Simulation summary

(11-20)-oriented InCdAsTe surface (R3m) | r2SCAN | ionization potential (IP) 5.3 eV
V4AlTe8 (C2/m) | r2SCAN+rVV10 (remark: the magnetic order is undecided) | total magnetic moment per atom 0.6 μB/atom
Fe5Nd3O12 (Ia-3d) | r2SCAN+U | density 5.94 g/cc | energy above the convex hull of competing phases 3 meV atom⁻¹
CsVN2 (Fd-3m) | the study of doping limits (r2SCAN, against HSE06's band edges) | n-type Fermi-level limit below E_C -1.126 eV | p-type doping limit above the VBM -0.13 eV
(0001)-oriented Sn3GaZr5 surface (P63/mcm) | PBEsol | electron work function 3.6 eV
Bi5HgSr8 (I-4) | r2SCAN+rVV10 | largest site-resolved magnetic moment 0.19 Bohr magnetons | saturation magnetic polarisation J_s 0.02 T | modulus of the electron spin polarization P(E_F) 100 %
Y3BiO6 (R-3), Na on Y's site | r2SCAN, against HSE06's band edges | deepest defect level measured from the nearest band edge 1.02 eV
Zn16Si16As16P15N (C2) | r2SCANh | computed bandgap energy 1.9 eV
(11-2)-oriented Cs2SiS3 surface (C2/m) | r2SCAN+rVV10 (remark: perhaps lowered by a distortion) | γ_surf 0.3 J m-2
SnNiSe (P213) | HSE06 | computed bandgap energy 0.0 eV
Nb7LiO12 (P21/c) | r2SCAN | shear modulus G 60 GPa | E 160 GPa
Al5As3S3 (Cm) | r2SCAN+rVV10 | shear modulus G 34 GPa | E 85 GPa
Sn2Ni3Sb (Cmcm) | r2SCAN (remark: +1.31 eV and +1.02 eV on other faces) | atomic hydrogen adsorption energy minus CO adsorption energy from the r²SCAN meta-GGA 1.04 eV
Nb3Sb5O15 (Pnc2) | HSE06 | computed E_g^dir 2.83 eV
Al6NbZr (P4/mmm), Ne in an interstitial position (Ne(i)) | r2SCAN | effective volume of one added neon atom 18.9 Å³ | change in total cell magnetisation on addition of one neon atom 0.00 Bohr magnetons
WNb3S8 (R3m) | r2SCAN+rVV10 (remark: the magnetic order is undecided) | largest site-resolved magnetic moment 0.43 Bohr magnetons | saturation magnetic polarisation J_s 0.12 T | modulus of the electron spin polarization P(E_F) 73 % | energy of the lowest non-ferromagnetic order relative to the ferromagnetic state 0.0 meV per magnetic atom
(021)-oriented IrThY2 surface (Pnma) | r2SCAN | γ_surf 1.1 J m-2
Hf3Pb4TeO13 (R3m) | r2SCAN | electronic part of the relative permittivity (ε_el) 5.17 | min ω_opt(Γ) -48 cm⁻¹ | highest optical phonon frequency for q → 0 including the nonanalytic term 806 cm⁻¹
Mn5SiB2 (I4/mcm) | r2SCAN | largest site-resolved magnetic moment 2.39 Bohr magnetons | saturation magnetic polarisation J_s 1.39 T | modulus of the electron spin polarization P(E_F) 44 % | energy of the lowest non-ferromagnetic order relative to the ferromagnetic state 56 meV per magnetic atom [experimental value: saturation moment per atom = 0.7662 μB (polycrystal, 5 K, SQUID magnetometry)]
(311)-oriented MoW2 surface (Fd-3m), slab: large | r2SCAN | r2SCAN-calculated adsorption energy E_ads for H2O -1.31 eV | r2SCAN-calculated adsorption energy E_ads for NH3 -1.75 eV | adsorption energy of H2O relative to that of NH3 at the r²SCAN level 0.43 eV
GaDy3O6 (Cmc21) | HSE06 | V/N 13 Å³ per atom [experimental value: volume = 13.43 Å³/atom (diffraction)]
CaZnC2O6 (R-3) | HSE06 | computed bandgap energy 6.2 eV
Ta3YN6 (P21/m), F in an interstitial position (F(i)) | r2SCAN (remark: may include the filling of a band, with the framework broken) | binding energy of a single interstitial F atom 1.52 eV
(001)-oriented ZrOTe surface (P4/nmm) | r2SCAN+D4 | ionization potential (IP) 5.5 eV
WC-type zirconium monosulfide | r2SCAN | shear modulus G 92 GPa | E 229 GPa
(102)-oriented Ta3NdO9 surface (P21/m) | r2SCAN | γ_surf 1.1 J m-2
ZnCo3N (Pm-3m) | r2SCAN | shear modulus G 110 GPa | E 282 GPa
Co3Ge5Si (C2/m), (010) surface | r2SCAN | γ_surf 1.0 J m-2
(31-1)-oriented V2Hf2C3 surface (C2/m) | r2SCAN | electron work function 3.9 eV
MoO3 (P-62m) | r2SCAN+U | ΔE_f -1.7 eV per atom [experimental value: MoO3 (orthorhombic MoO3 type, Pnma): formation enthalpy = -180.3 kcal/mol (298 K)]
Ta2SrBaO7 (Immm) | G₀W₀@r2SCAN | one-shot GW band gap 4.23 eV
TaSr2N3 (C2/c) | r2SCAN+rVV10 | V/N 18 Å³ per atom [experimental value: volume = 17.68 Å³/atom (diffraction)]